Computed values

At the GW (G₀W₀@PBE) level, HfTiZr2O8 (I-42m) (+2.25% biaxial strain in the (001) plane, other dimensions held) shows a calculated VBM–CBM gap of 5.20 eV. At the HSEsol level, Al4TeSe2S (No. 156) (using the Ga4TeSe2S cell parameters) shows a calculated VBM–CBM gap of 1.50 eV. At the r2SCAN+D3(BJ) level, CsCl-type CsBr (Pm-3m) shows a calculated VBM–CBM gap of 5.28 eV. Experimentally, CsBr (Pm-3m) has a band gap of 7.3 eV (CsCl type, mostly low-temperature values). At the SCAN level, GaAl (Pm-3m) shows a calculated VBM–CBM gap of 0.00 eV. According to HSE06, a sheet of AlN has a calculated VBM–CBM gap of 4.06 eV. According to LDA, GeSi3 (P-4m2) has a calculated VBM–CBM gap of 0.23 eV. At the LDA+U level, Sr2TiNbO6 (No. 123) (+2.4% axial strain in the [110] direction) shows a calculated VBM–CBM gap of 0.00 eV. At the r2SCAN+rVV10 level, Pd5RuGe3 (Amm2) shows a calculated VBM–CBM gap of 0.00 eV. According to HSE06, titanium orthosilicate (No. 65) (-1% (001) biaxial strain) has a calculated VBM–CBM gap of 2.61 eV. According to PBE, tin(IV) oxide (No. 14) (using the ZrO2 cell parameters) has a calculated VBM–CBM gap of 0.45 eV. Experimentally, unstrained SnO2 (rutile, P42/mnm) has a band gap of 3.8 eV (powder, UV-vis-NIR diffuse reflectance). According to r2SCAN, delafossite LuAgO2 (R-3m) (+1.5% uniaxial strain along [11-20]) has a calculated VBM–CBM gap of 2.57 eV. At the HSE06@PBE level, Lu3TaO7 (No. 65) shows a calculated VBM–CBM gap of 4.92 eV. According to GW (G₀W₀@PBE), fluorite CdF2 (Fm-3m) has a calculated VBM–CBM gap of 5.41 eV. Experiment gives it a band gap of 8.0 eV (approximate value). At the PBEsol level, Zr2InS3 (No. 164) shows a calculated VBM–CBM gap of 0.00 eV. According to PBE0, B6N5P (No. 187) (at 2 gigapascals) has a calculated VBM–CBM gap of 0.91 eV. At the PBE level, Si2GeP4 (No. 11) (uniaxial strain ∥ [001]: +4.5%, transverse dimensions constant) shows a calculated VBM–CBM gap of 0.00 eV. According to PBE0@PBE, tantalum(V) oxide (No. 139) has a calculated VBM–CBM gap of 4.13 eV. In experiments on Ta2O5 (phase not stated), the band gap is 4.0 eV (n-type). At the PBE0 level, KAlTe2 (No. 140) (+1% (001) biaxial strain) shows a calculated VBM–CBM gap of 3.05 eV. According to HSE06, PbSi2N4 (No. 9) (using the GeSi2N4 cell parameters) has a calculated VBM–CBM gap of 3.07 eV. At the HSE06@PBE level, ordered Ga0.5Al0.5As (No. 156) (using the GaAlP2 cell parameters) shows a calculated VBM–CBM gap of 1.82 eV. According to HSE06, NaAgSe (No. 129) has a calculated VBM–CBM gap of 1.01 eV. According to LDA, TiVFe2 (No. 123) (+2% (001) biaxial strain) has a calculated VBM–CBM gap of 0.00 eV. At the HSE06@PBE level, Ga3InN4 (Amm2) shows a calculated VBM–CBM gap of 1.93 eV. When Ga3InN4 (alloy, P63mc) is measured, the band gap is 2.55 eV (film, 105 nm, 295 K, optical transmission). At the PBE0@PBE level, AgAuF4 (I4/mcm) (-2% biaxial strain in the (001) plane) shows a calculated VBM–CBM gap of 3.76 eV.